Simulation summary

[r2SCAN] Bi2O2Te [I4/mmm, no. 139], [001] axis strained uniaxially by +1% (remark: without LO-TO splitting): highest zone-center phonon frequency = 394 cm-1
[PET-OMat-S (machine-learned potential)] CaLa3Fe4C4 [I4mm, no. 107]: volume = 17.0 Å³/atom
[PBEsol] ordered GaAs0.2Sb0.8 [Cm, no. 8], fixed In5AsSb4 cell: calculated band gap = 0.00 eV; vs experiment: unstrained GaAs0.2Sb0.8 (alloy, F-43m): band gap 0.68 eV (polycrystal, 300 K, optical)
[r2SCAN] Cd3MgS3Te [R3m]: lowest optical phonon at the zone centre (negative if imaginary) = 48.10 cm⁻¹
[PET-OMat-S (machine-learned potential)] Y3Ag2Ga [P4/mmm]: lowest optical phonon at the zone centre (negative if imaginary) = 65.22 cm⁻¹
[Hartree-Fock] MgCd4S2Se3 [R3m, no. 160]: shear modulus (Hill average) = 19.80 GPa, Young's modulus (Hill average) = 52.54 GPa, elastic constant C11 = 81.79 GPa, elastic constant C12 = 36.61 GPa, elastic constant C13 = 31.76 GPa
[PET-OMAD-S (machine-learned potential)] Sr2BaPbTe4 [P2/m, no. 10]: volume = 37.1 Å³/atom
[rVV10] H3BOF4 [P-1, no. 2], 3 GPa (remark: without LO-TO splitting): highest zone-center phonon frequency = 3152 cm-1
[r²SCAN+D3(BJ)-ATM] NaAg3ZrSe4 [P-43m, no. 215], +1% isotropic strain within the (111) plane: calculated band gap = 1.56 eV
[r2SCAN] BaPdAlGa [R3m, no. 160]: lowest optical phonon at the zone centre (negative if imaginary) = 65.98 cm⁻¹
[r²SCAN+D3(BJ)] HfSn2S6 [R-3]: volume = 23.1 Å³/atom
[HSE06] TiAl [Pmma, no. 51]: density of states within about 0.4 eV of the Fermi level = 0.604 states/eV per atom
[SevenNet-l3i5 (machine-learned potential)] Zr2Ir3In2 [R-3m]: lowest optical phonon at the zone centre (negative if imaginary) = 60.84 cm⁻¹
[SevenNet-l3i5 (machine-learned potential)] Mg3ZnTi2O8 [R-3m, no. 166]: elastic constant C44 = 57.16 GPa, Poisson's ratio (Hill average) = 0.314, longitudinal speed of sound in a polycrystal = 7.695 km/s, transverse speed of sound in a polycrystal = 4.004 km/s, elastic Debye temperature = 601.5 K
[r2SCAN] BaMgC2O6 [R-3, no. 148] (remark: doubtful): hole mass (harmonic mean over directions) = 2.784 m_e
[r2SCAN] V10CrMo [C2/m, no. 12]: density = 6.857 g/cm³, mean distance to the nearest neighbour = 2.553 Å, lattice constant a = 8.372 Å, lattice constant b = 5.958 Å, lattice constant c = 6.716 Å, β of the conventional cell = 108.2 °
[r2SCAN] C54 TiSi2 [Fddd], +2% biaxial strain in the (010) plane: density of states within about 0.2 eV of the Fermi level = 0.360 states/eV per atom, Drude plasma energy (mean over directions) = 5.192 eV, resistivity times mean free path, ρλ (mean over directions) = 12.40 10⁻¹⁶ Ω m², energy relative to the unstrained cell = 15.67 meV/atom, mean in-plane stress, positive in tension = 8.436 GPa; vs experiment: unstrained TiSi2 (Fddd): plasma energy 4.2 eV (Drude fit to optical constants)
[PET-MAD-S 1.6+D3(BJ) (machine-learned potential)] AsSeCl [P3m1, no. 156], 4 GPa (remark: without LO-TO splitting): highest zone-center phonon frequency = 293 cm-1
[PBEsol] Ni5Tl [Cmmm, no. 65]: bulk modulus = 186 GPa
[HISS] CuGa3As2Te2 [P-4m2, no. 115], -0.5% isotropic strain within the (110) plane: calculated smallest direct gap = 1.320 eV, energy relative to the unstrained cell = 0.420 meV/atom, mean in-plane stress, positive in tension = -0.528 GPa
[PBEsol] Zr4CuPd3Al4 [P2/m]: bulk modulus = 144 GPa
[PBEsol] HgCd4SeTe4 [R3m, no. 160]: volume = 33.0 Å³/atom
[PBEsol] Y2Ge [R-3m, no. 166]: calculated band gap = 0.00 eV
[r2SCAN] CaLa2Cd3 [P4/mmm], on the lattice of CaLa2Zn3: lowest optical phonon at the zone centre (negative if imaginary) = 68.79 cm⁻¹